DFT results

| Formula | Space group | System | Method | Remark | Result | measured |
|---|---|---|---|---|---|---|
| ordered MoS1.5Se0.5 | C2/m | 2D sheet, 1 monolayer | PBE+D3(BJ) | - | formation energy -0.84 eV/atom | - |
| calcite-type gallium borate | - | zinc at the boron position, sublattice concentration 1/8 | r2SCAN+rVV10 | - | substitutional energy 6.49 eV | - |
| ordered Sr0.5Ca0.5TiO3 | I-42m | - | PET-OMAD-S+D3(BJ) (machine-learned potential) | - | atomic volume 11.2 A^3/atom | - |
| fcc Pd | - | (111) slab, 15.7 Å thick film | optB86b-vdW | - | electronic DOS in a window of about ±0.2 eV centered on the Fermi energy 2.148 states/eV per atom | - |
| TaCu | R-3m | - | PBE | - | unit-cell parameter a 2.802 Å; unit-cell parameter c 13.89 Å | - |
| rutile-type CoF2 | - | substitutional In on the Co site (In_Co), 1 out of 8 | PBEsol | doubtful: the moment doesn't fit the electron count, so bands are partly filled on this k-mesh | net magnetic moment of the simulation cell (spin only) 2.707 Bohr magnetons; maximum site-projected spin moment 2.493 Bohr magnetons | - |
| ordered In0.25Ga0.75Te0.25Se0.75 | P3m1 | substitutional Cd on the In site (Cd_In), 1 out of 4 | optB88-vdW | doubtful: the moment doesn't fit the electron count, so bands are partly filled on this k-mesh | net magnetic moment of the simulation cell (spin only) 0.556 Bohr magnetons; maximum site-projected spin moment 0.096 Bohr magnetons | - |
| 4H-ZnS | - | (10-10) slab, 13.3 Å thick film | PET-OMat-S (machine-learned potential) | - | surface energy γ 0.52 J/m^2 | - |
| SiO2 | P6_322 | neutral O vacancy defect (Vac_O) (site 1 of 2), 36-atom simulation cell, O-rich chemical potentials | SevenNet-0 (machine-learned potential) | - | formation enthalpy 5.26 eV | - |
| W2MoS4Se2 | Cm | 2D sheet, number of layers: 2 | PBE | doubtful | E_vac − E_CBM 3.82 eV | - |
| ordered Cd0.5Zn0.5Se | R3m | (11-20) slab, 8.3 Å thick film | PBEsol+D3(BJ) | - | E_vac − E_CBM 3.95 eV | - |
| FeMo2 | P-3m1 | (11-20) slab, 8.7 Å thick film | PBEsol | - | mean nearest-neighbour distance 2.576 Å; vertical distance between the film's topmost and bottommost nuclei 6.439 Å; shortest interatomic distance 2.576 Å | - |
| NiMoP2 | P63/mmc | - | PBE | - | unit-cell parameter a 3.348 Å; unit-cell parameter c 11.18 Å | - |
| IrSbS | Pmn2_1 | (110) slab, 12.1 Å thick film | LDA | - | surface energy γ 1.21 J/m^2 | - |
| orthorhombic Ag3Sn | - | (100) slab, 11.9 Å thick film | PBEsol | - | mean nearest-neighbour distance 2.916 Å; vertical distance between the film's topmost and bottommost nuclei 9.825 Å; shortest interatomic distance 2.896 Å | - |
| SrCuO2 | Cmcm | - | PBE | - | unit-cell parameter a 3.656 Å; unit-cell parameter b 16.27 Å; unit-cell parameter c 3.983 Å; density 5.136 g/cm^3; mean nearest-neighbour distance 2.055 Å; shortest interatomic distance 1.910 Å | a = 3.574, b = 16.332, c = 3.911 Å (orthorhombic, zigzag Cu-O chains, powder X-ray diffraction, on the paper's own axes), density 5.32 g/cm³ (single crystal, X-ray density) |